cubic lanthanum dihydride; PBEsol; incompressibility: 67 GPa; vs measured: bulk modulus = 66.7 GPa (at room temperature, by high-pressure x-ray diffraction)